DFT results

DFT-HSE06 gives Mg<sub>3</sub>ZnO<sub>4</sub> (No. 47) a calculated E<sub>g</sub>^dir of 5.408 eV. TASK predicts that Tl<sub>2</sub>ZnF<sub>4</sub> (No. 139) has a calculated E<sub>g</sub>^dir of 5.468 eV. RS-DDH+SOC predicts that scheelite-type LuVO<sub>4</sub> has a calculated E<sub>g</sub>^dir of 4.581 eV. Experiment gives LuVO4 (I41/amd) an optical gap of 3.76 eV (at an unstated temperature, by optical absorption, on a single crystal). DFT-HSE06 predicts that Cs<sub>2</sub>CdH<sub>4</sub> (No. 139) has a calculated E<sub>g</sub>^dir of 3.003 eV.